As measured, KAg2SbS4 (I-42m) has a volume of 25.01 Å³/atom (diffraction). r2SCAN gives KAg2SbS4 (I-42m, No. 121) a mean atomic volume of 25.4 Å³/atom. r2SCAN+rVV10 predicts that Sc2CrZrGe4Se12 (C2) has a mean atomic volume of 24.8 Å³/atom.